formula, space group, system, functional, remark, result, lab value
Cs₂F₅NbORb, I4mm, -, revTPSS, "doubtful: a missing or small moment may come from starting with too little spin, or none", density of electronic states g(E) within roughly 0.2 eV on either side of the Fermi level 0.551 states/eV per atom, -
Ni5CuAl4, P4/mmm, -, DFT-LDA, doubtful, density of electronic states g(E) within roughly 0.2 eV on either side of the Fermi level 0.481 states/eV per atom, -
FePt₈, I4/mmm, -, SOGGA, -, density of electronic states g(E) within roughly 0.2 eV on either side of the Fermi level 0.951 states/eV per atom; spin polarization near EF -3.32 %; largest local spin magnetic moment μ_spin 3.218 Bohr magnetons, -
AsSc₄Te₃, Cmmm, -, HSE06 hybrid DFT, -, density of electronic states g(E) within roughly 0.2 eV on either side of the Fermi level 0.393 states/eV per atom, -
Au₂CuSb, P4/mmm, lattice fixed to that of Au₂CuBi, r2SCAN meta-GGA, doubtful, density of electronic states g(E) within roughly 0.2 eV on either side of the Fermi level 0.291 states/eV per atom, -
CuTe₂Zn, P3m1, -, r²SCAN+D3(BJ), -, density of electronic states g(E) within roughly 0.2 eV on either side of the Fermi level 0.483 states/eV per atom; Fermi-surface average of vF 4.736 10⁵ m/s, -
Ag₅Sn₂, P1̄, biaxially strained by +1.6% in the (010) plane, r2SCAN meta-GGA, -, density of electronic states g(E) within roughly 0.2 eV on either side of the Fermi level 0.303 states/eV per atom; ΔE vs. the undeformed cell 2.621 meV/atom; average in-plane stress (tensile positive) 1.350 GPa, -
As₂BaSb, C2/m, [010]–[100] shear strain: +6.75%, DFT-LDA, -, density of electronic states g(E) within roughly 0.2 eV on either side of the Fermi level 0.113 states/eV per atom, -
C15 Co₂Ta, -, -, LDA (VWN), -, density of electronic states g(E) within roughly 0.2 eV on either side of the Fermi level 1.501 states/eV per atom; spin polarization near EF -15.97 %; largest local spin magnetic moment μ_spin 0.312 Bohr magnetons, -
C54 TiGe2, Fddd, +0.5% biaxial strain in the (010) plane, HSE06 hybrid DFT, -, density of electronic states g(E) within roughly 0.2 eV on either side of the Fermi level 0.276 states/eV per atom; ΔE vs. the undeformed cell 0.844 meV/atom; average in-plane stress (tensile positive) 1.810 GPa, -
MoB, I41/amd, -4.5% uniaxial strain along [001], HSE06 hybrid DFT, -, density of electronic states g(E) within roughly 0.2 eV on either side of the Fermi level 0.273 states/eV per atom; ΔE vs. the undeformed cell 36.46 meV/atom; uniaxial normal stress (compression negative) -26.42 GPa, -
AlHf₂N, R3̄m, lattice fixed to that of Hf₂GaN, DFT (PBEsol), -, density of electronic states g(E) within roughly 0.2 eV on either side of the Fermi level 0.328 states/eV per atom; Fermi-surface average of vF 5.416 10⁵ m/s, -
Al₅Co₂Ni₂Pt, P4mm, -, AM05+SOC, -, density of electronic states g(E) within roughly 0.2 eV on either side of the Fermi level 0.519 states/eV per atom, -
Hf₂Se₄Te₂V, C2/m, -, rev-vdW-DF2, -, density of electronic states g(E) within roughly 0.2 eV on either side of the Fermi level 0.698 states/eV per atom, -
LaCu3Al2, P6/mmm, -, DFT (PBEsol), doubtful, density of electronic states g(E) within roughly 0.2 eV on either side of the Fermi level 0.445 states/eV per atom, -
UAu2, P6/mmm, -, r2SCAN meta-GGA, not the ground state; doubtful: it relaxed to a cell whose proportions differ from the given one's by over 8%, density of electronic states g(E) within roughly 0.2 eV on either side of the Fermi level 0.907 states/eV per atom; Fermi-surface average of vF 3.009 10⁵ m/s; spin polarization near EF 29.69 %; largest local spin magnetic moment μ_spin 2.276 Bohr magnetons, "ordered moment = 1 μB (for U, 2 K, magnetometry and neutron diffraction)"
UAl2, Fd-3m, -, PBEsol+SOC, -, density of electronic states g(E) within roughly 0.2 eV on either side of the Fermi level 1.834 states/eV per atom; largest local spin magnetic moment μ_spin 1.744 Bohr magnetons; largest orbital moment magnitude on any atom 1.577 Bohr magnetons, -
ScHf3C2Se2, P3m1, on the lattice of ScHf3C2S2, WC, -, density of electronic states g(E) within roughly 0.2 eV on either side of the Fermi level 0.305 states/eV per atom, -
AuNaTe₂, C2/m, biaxially strained by -1% in the (001) plane, WC, doubtful: it relaxed to a cell whose proportions differ from the given one's by over 8%, density of electronic states g(E) within roughly 0.2 eV on either side of the Fermi level 0.225 states/eV per atom; Fermi-surface average of vF 7.474 10⁵ m/s; ΔE vs. the undeformed cell 0.713 meV/atom; average in-plane stress (tensile positive) -0.408 GPa, -
Ge₄NiZr, P4/mmm, -, r2SCAN meta-GGA, -, density of electronic states g(E) within roughly 0.2 eV on either side of the Fermi level 0.415 states/eV per atom, -
AgCu₆Ni, P2/m, at a pressure of 2.5 GPa, r²SCAN+rVV10, -, density of electronic states g(E) within roughly 0.2 eV on either side of the Fermi level 0.341 states/eV per atom, -
AlCu₂Ga₅La₂, Amm2, +2.4% axial strain along [001] at fixed cross-section, r2SCAN meta-GGA, -, density of electronic states g(E) within roughly 0.2 eV on either side of the Fermi level 0.330 states/eV per atom; ΔE vs. the undeformed cell 4.716 meV/atom; uniaxial normal stress (compression negative) 3.095 GPa, -
Y3Rh2PdIn3, P-62m, -, DFT (PBEsol), -, density of electronic states g(E) within roughly 0.2 eV on either side of the Fermi level 0.593 states/eV per atom, -
NbPtTa, Fmmm, lattice fixed to that of TaNbNi, DFT-LDA, -, density of electronic states g(E) within roughly 0.2 eV on either side of the Fermi level 0.814 states/eV per atom, -
Se₂Ta, R3̄m, -, BEEF-vdW, -, density of electronic states g(E) within roughly 0.2 eV on either side of the Fermi level 0.570 states/eV per atom, -
Si₂WZr₂, P4/mbm, biaxially strained by +1.6% in the (001) plane, rev-vdW-DF2, -, density of electronic states g(E) within roughly 0.2 eV on either side of the Fermi level 0.341 states/eV per atom; ΔE vs. the undeformed cell 8.910 meV/atom; average in-plane stress (tensile positive) 5.156 GPa, -
Heusler Co2MnGa, Fm-3m, +3.6% biaxial strain in the (001) plane, AM05, -, density of electronic states g(E) within roughly 0.2 eV on either side of the Fermi level 0.753 states/eV per atom; Fermi-surface average of vF 1.664 10⁵ m/s; spin polarization near EF 59.78 %; largest local spin magnetic moment μ_spin 2.675 Bohr magnetons; ΔE vs. the undeformed cell 21.94 meV/atom; average in-plane stress (tensile positive) 9.055 GPa, "unstrained Co2MnGa (L21, Fm-3m): ordered moment = 3 μB (for Mn)"
AlB2-type B₂Cr, P6/mmm, "(0001) in-plane biaxial strain of +3%, no out-of-plane cell relaxation", BEEF-vdW, -, density of electronic states g(E) within roughly 0.2 eV on either side of the Fermi level 0.690 states/eV per atom; Fermi-surface average of vF 2.831 10⁵ m/s; spin polarization near EF 54.82 %; largest local spin magnetic moment μ_spin 1.711 Bohr magnetons, "B2Cr (P6/mmm): ordered moment = 0.5 μB (for Cr, in a cycloidal order, by neutron scattering, on a very thin sample)"
CoInSc₃, P6₃/mmc, uniaxial strain ε = -0.8% along [11̄00], r2SCAN meta-GGA, -, density of electronic states g(E) within roughly 0.2 eV on either side of the Fermi level 0.874 states/eV per atom; ΔE vs. the undeformed cell 0.368 meV/atom; uniaxial normal stress (compression negative) -0.653 GPa, -
Zr4AuIn3, P4/mmm, -, r2SCAN meta-GGA, -, density of electronic states g(E) within roughly 0.2 eV on either side of the Fermi level 0.621 states/eV per atom; isotropic shear modulus μ (Hill approximation) 51.08 GPa; Young's modulus (Voigt–Reuss–Hill average) 132.3 GPa; C11 157.0 GPa; C12 75.78 GPa; C13 86.85 GPa, -
Au8Ag, I4/mmm, -, HISS, -, density of electronic states g(E) within roughly 0.2 eV on either side of the Fermi level 0.222 states/eV per atom, -
B₄GaNP₄, R3m, -, AM05, -, density of electronic states g(E) within roughly 0.2 eV on either side of the Fermi level 0.124 states/eV per atom, -